At the r2SCAN+rVV10 level, ordered Cd0.5Zn0.5Se0.5S0.5 (space group R3m) shows a B0 of 63 GPa.
At the r2SCAN meta-GGA level, Ba3As2P (space group P-62m) shows a B0 of 37 GPa.
According to r2SCAN+rVV10, ordered AgIn0.5Al0.5Te2 (space group I-4) has a B0 of 47 GPa.
According to r2SCAN+rVV10, Mg2Ga2TeS4 (space group P-3m1) has a B0 of 44 GPa.
At the r2SCAN+rVV10 level, MgBePb2As4 (space group I-4) shows a B0 of 55 GPa.
At the r2SCAN meta-GGA level, CdSbO3 (space group R3) shows a B0 of 121 GPa.
According to r2SCAN meta-GGA, BaFeTeO6 (space group C2) has a B0 of 95 GPa.
At the r2SCAN+rVV10 level, Mg2Zr5O12 (space group P-1) shows a B0 of 184 GPa.
At the r2SCAN meta-GGA level, Ba5V5O14 (space group P-3m1) shows a B0 of 102 GPa.
According to r2SCAN meta-GGA, NaCa3Si2N5 (space group C2/c) has a B0 of 109 GPa.
According to r2SCAN meta-GGA, CdBeS2 (space group I-42d) has a B0 of 77 GPa.
According to r2SCAN meta-GGA, Tm3Ru2Ge3 (space group Cmcm) has a B0 of 118 GPa.
According to r2SCAN+rVV10, Ba2TeO5 (space group Pnma) has a B0 of 96 GPa.
At the r2SCAN+U level, cobalt chromate (CoCrO4) (space group Cmcm) shows a B0 of 79 GPa.
According to r2SCAN+rVV10, Rb4P2Se9 (space group C2/c) has a B0 of 16 GPa.
According to r2SCAN meta-GGA, Bi4Al7CrO18 (space group P2) has a B0 of 120 GPa.
According to r2SCAN meta-GGA, orthorhombic silver sulfate has a B0 of 68 GPa.
In experiments on InAs (F-43m), the bulk modulus is 58 GPa. At the r2SCAN meta-GGA level, zinc-blende indium arsenide shows a B0 of 57 GPa.
At the r2SCAN meta-GGA level, SrNi2Al5 (space group Immm) shows a B0 of 84 GPa.
According to r2SCAN meta-GGA, TlSb (space group C2/m) has a B0 of 21 GPa.
According to r2SCAN+rVV10, YBi2O4I (space group P4/mmm) has a B0 of 77 GPa.
At the r2SCAN+rVV10 level, Ba2ZnIn3 (space group Cm) shows a B0 of 35 GPa.
At the r2SCAN meta-GGA level, Ba5In6O14 (space group Cmc21) shows a B0 of 62 GPa.
According to r2SCAN meta-GGA, Pa2Co6B (space group Fm-3m) has a B0 of 209 GPa.